DFT results

Compound  Space group  Method  Remark  Result  experiment
Lu2MgSiO6  I4/m  PBEsol  doubtful  harmonic mean of the directional hole effective masses 2.058 m0  -
In3Ag4Cu  P-6m2  rVV10  doubtful  average DOS within approximately ±0.2 eV of the Fermi level 0.393 states/eV per atom  -
Si2N2O  Cmc21  r2SCAN  -  average volume per atom 11.9 Å3/atom  volume = 11.81 Å³/atom (diffraction)
Zr2MoAu  P4/mmm  AM05  -  average DOS within approximately ±0.2 eV of the Fermi level 0.789 states/eV per atom; avg. Fermi velocity v_F 3.976 10⁵ m/s  -